Simulation summary

Crystal & Space group & System & Method & Average volume per atom [Å3/atom] & observed \\
\hline
LiCuCrO4 & #82 & - & r2SCAN & 12.4 & - \\
HgMnS2 & #160 & - & r2SCAN & 23.7 & - \\
Li2PdBi & #216 & - & r2SCAN & 17.5 & - \\
HfIrAs & P63mc & - & r2SCAN & 17.5 & - \\
SrAs & #189 & - & r²SCAN+rVV10 & 30.5 & - \\
NiZnSb & #129 & without spin polarization & r2SCAN & 16.6 & - \\
Sr2ZnWO6 & #14 & - & r²SCANh & 12.4 & volume = 12.52 Å³/atom (diffraction) \\
YPtGe & #62 & - & r2SCAN & 19.4 & - \\